- trigonal CaMg5As4 (space group P-3m1): DFT (LDA) lowest q = 0 optical phonon frequency ν_opt (minus sign if imaginary) 66.13 cm⁻¹
- monoclinic Sr2LuSbO6 (space group C2/m): MS0 average volume per atom 13.9 Å^3/atom
- AlB2-type CrB2 (space group P6/mmm), +2.25% biaxial strain in the (11-20) plane: hybrid DFT (HSE06) (remark: without LO-TO splitting) maximum zone-center phonon frequency (no LO-TO splitting) 921 cm⁻¹
- trigonal CdS (space group P3_121): DFT (r2SCAN) (remark: without LO-TO splitting) maximum zone-center phonon frequency (no LO-TO splitting) 298 cm⁻¹; vs lab value: CdS (F-43m): highest zone-centre phonon = 246 cm⁻¹ (film, 4.1 nm, 100 K, in situ resonant Raman)
- rhombohedral PdAl (space group R-3m): MACE-MPA-0 (machine-learned potential) average volume per atom 14.4 Å^3/atom
- B4P3Sb (space group P3m1), +1% uniaxial strain along [1-100]: DFT (LDA) E_strained − E_unstrained 1.332 meV per atom, axial stress under uniaxial loading (tensile positive) 3.230 GPa
- Ba2SrPbTe4 (space group P2/m): PET-MAD-S 1.6 (machine-learned potential) lowest q = 0 optical phonon frequency ν_opt (minus sign if imaginary) 32.84 cm⁻¹
- rhombohedral PtAu (space group R-3m), with the lattice vectors of PtPd: BLYP D(E) averaged from about 0.2 eV below to about 0.2 eV above EF 0.583 states/eV per atom, Fermi velocity averaged over the Fermi surface 6.483 10⁵ m/s
- mazorite (Ba3P2O8): MN12-SX calculated bandgap energy 7.08 eV
- monoclinic CdMg3S2Te2 (space group Pm): DFT (PBEsol) bulk modulus B0 45 GPa
- monoclinic Ti2Bi5Se12 (space group C2/m): BEEF-vdW D(E) averaged from about 0.4 eV below to about 0.4 eV above EF 0.412 states/eV per atom
- TiTaGaC (space group P-3m1): DFT (r2SCAN) average volume per atom 13.9 Å^3/atom
- monoclinic Mg3Zn3S2Se4 (space group Cm): HSE12s calculated bandgap energy 3.19 eV
- MnPtO3 (space group R-3): RS-DDH magnetic moment 0.00 Bohr magnetons per atom
- SnSiO4 (space group Cmmm): DFT (PBEsol) polycrystalline shear modulus in the Voigt-Reuss-Hill approximation 128.6 GPa, Hill-averaged Young's modulus 327.8 GPa, ν (Hill average) 0.275, longitudinal wave velocity of the polycrystalline aggregate 8.397 km s⁻¹, polycrystalline transverse sound velocity 4.679 km s⁻¹
- cubic PtSi2 (space group Fm-3m), with the lattice vectors of NiSi2: DFT (r2SCAN) D(E) averaged from about 0.2 eV below to about 0.2 eV above EF 0.183 states/eV per atom, Fermi velocity averaged over the Fermi surface 6.435 10⁵ m/s, intraband plasma frequency ωp (isotropic average) 4.594 eV, ρ0λ averaged over transport directions 22.39 10⁻¹⁶ Ω m²
- InGaSe2 (space group P3m1), at 2 GPa: rVV10 (remark: without LO-TO splitting) maximum zone-center phonon frequency (no LO-TO splitting) 260 cm⁻¹
- CdZn5STe5 (space group Cm): DFT (r2SCAN) directionally averaged hole effective mass (harmonic mean) 0.298 m_0, highest Γ-point phonon frequency of the simulation cell 288.6 cm⁻¹
- hexagonal MoRu2Ni (space group P-6m2), under an applied pressure of 3 GPa: DFT (r2SCAN) ΔV/V -1.055 %
- orthorhombic Ge3Si7 (space group Imm2), under uniaxial strain of +0.5% in the [010] direction: Tersoff (force field) average volume per atom 20.8 Å^3/atom
- monoclinic Ta2Mo2CN3 (space group Pm): DFT (r2SCAN) Mo-site bond length averaged over the 6 nearest neighbours 2.203 angstrom
- YNi3Au2 (space group P6/mmm), on the lattice of YNi3Cu2: MACE-MPA-0 (machine-learned potential) (remark: without LO-TO splitting) maximum zone-center phonon frequency (no LO-TO splitting) 358 cm⁻¹
- MgSiO3 (space group R3c), at 3 GPa: DFT (r2SCAN) lattice parameter a 4.808 angstrom, unit-cell edge length c 12.37 angstrom, calculated density 4.039 g/cm^3, mean nearest-neighbour distance 1.798 angstrom, distance from silicon to the closest atom in its first coordination shell 1.752 angstrom, first-shell Si bond distance (max.) 1.849 angstrom; vs lab value: MgSiO3 (enstatite, orthorhombic, Pbca) at ambient pressure: density = 3.2 g/cm³
- rhombohedral BaCaPCl (space group R3m): GLLB-SC calculated smallest direct gap 3.216 eV